{"formula": "Zr₂Te₃SeCl₄", "sg": "Cm, No. 8", "xc": "r2SCAN+D3(BJ)", "effective mass of electrons [mₑ]": 0.33}
{"formula": "Ge2Sn5Si", "sg": "Cmm2", "case": "+3% biaxial strain in the (001) plane", "xc": "r2SCAN meta-GGA", "largest Si–ligand distance in the first coordination shell [angstrom]": 2.658, "strain along the (001) plane normal [%]": -3.007}
{"formula": "hexagonal gallium sesquisulfide", "case": "+2% biaxial strain in the (11-20) plane", "xc": "PET-OMat-S (machine-learned potential)", "average volume per atom [Å^3/atom]": 23.6, "lab value": "unstrained Ga2S3 (Cc): volume = 21.34 Å³/atom (294 K, diffraction)"}
{"formula": "scandium monotelluride", "sg": "P6₃/mmc, No. 194", "case": "at 4.5 GPa", "xc": "HSE06 hybrid DFT", "lowest ω_opt(Γ) (< 0 if imaginary) [1/cm]": 83.64}
{"formula": "Al₆AsN₅", "sg": "P31m, No. 157", "xc": "DFT (PBEsol)", "average volume per atom [Å^3/atom]": 11.9}
{"formula": "LuHfGe₄", "sg": "Pm, No. 6", "xc": "SCAN+rVV10", "remark": "doubtful: the cell isn't fully relaxed", "E_f [eV atom⁻¹]": -0.61}
{"formula": "MgZn₂Se₂Te", "sg": "Imm2, No. 44", "xc": "HSE06 hybrid DFT", "lowest ω_opt(Γ) (< 0 if imaginary) [1/cm]": 58.40}
{"formula": "Ni₃AuIn₈", "sg": "Pm3̄m, No. 221", "xc": "DFT-LDA", "average volume per atom [Å^3/atom]": 19.4}
{"formula": "LuScSe₂O₆F₂", "sg": "Pm, No. 6", "xc": "mTASK", "remark": "doubtful", "m_h* (harmonic average over directions) [mₑ]": 2.236}
{"formula": "MgScCu₂Ag₂", "sg": "Imm2, No. 44", "xc": "DFT (PBEsol)", "E_f [eV atom⁻¹]": -0.16}
{"formula": "ScInAl₂N₄", "sg": "R3̄m, No. 166", "xc": "r2SCAN meta-GGA", "E_f [eV atom⁻¹]": -1.17}
{"formula": "AgCuAlIn₃", "sg": "I2₁2₁2₁, No. 24", "xc": "vdW-DF2", "average volume per atom [Å^3/atom]": 25.5}
{"formula": "ZnMoN₂", "sg": "P6₃/mmc, No. 194", "case": "+1.5% biaxial strain in the (10-10) plane", "xc": "DFT (PBEsol)", "average volume per atom [Å^3/atom]": 9.8}
{"formula": "In₆As₅Sb", "sg": "P3m1, No. 156", "xc": "DFT (PBEsol)", "bulk modulus K [GPa]": 53}
{"formula": "ordered BaSe₁.₅S₀.₅", "sg": "P1, No. 1", "xc": "MACE-MPA-0 (machine-learned potential)", "E_f [eV atom⁻¹]": -1.39}
{"formula": "W₃RhAl₄", "sg": "Cmmm, No. 65", "xc": "DFT (PBEsol)", "average volume per atom [Å^3/atom]": 14.7}
{"formula": "VWGe₂Si₂", "sg": "C2/m, No. 12", "xc": "HSE06 hybrid DFT", "near-Fermi-level density of states (DOS, window half-width ≈ 0.2 eV) [states/eV per atom]": 0.276}
{"formula": "K₂Li₂SeTe", "sg": "P4mm, No. 99", "case": "+1.2% uniaxial strain along [110]", "xc": "mBEEF", "average volume per atom [Å^3/atom]": 27.2}
{"formula": "TaCu", "sg": "P6̄m2, No. 187", "xc": "DFT (PBEsol)", "lowest ω_opt(Γ) (< 0 if imaginary) [1/cm]": 113.7}
{"formula": "Cu₄TiTe₄", "sg": "I4̄2m, No. 121", "case": "+1.5% uniaxial strain along [110]", "xc": "DFT (PBEsol)", "average volume per atom [Å^3/atom]": 23.1}
{"formula": "TaWSe3S", "sg": "Pm", "case": "+1.5% biaxial strain in the (001) plane, other dimensions held", "xc": "r2SCAN+D3(BJ)", "lowest ω_opt(Γ) (< 0 if imaginary) [1/cm]": 59.70}
{"formula": "B2Al2NP3", "sg": "C2", "xc": "DFT (PBEsol)", "E_f [eV atom⁻¹]": -0.43}
{"formula": "Ti₂Pt", "sg": "I4/mmm, No. 139", "xc": "HSE06 hybrid DFT", "c13 [GPa]": 147.3, "c33 [GPa]": 215.6, "c44 [GPa]": 106.7, "ν_VRH": 0.310, "polycrystalline longitudinal sound velocity [km/s]": 5.282, "aggregate shear-wave velocity V_S [km/s]": 2.770}
{"formula": "magnesium boron nitride", "sg": "P4/mmm, No. 123", "case": "-1% biaxial strain in the (001) plane", "xc": "r2SCAN meta-GGA", "E(ε) − E(0) [meV/atom]": 2.226, "average in-plane stress (tensile positive) [GPa]": -3.163}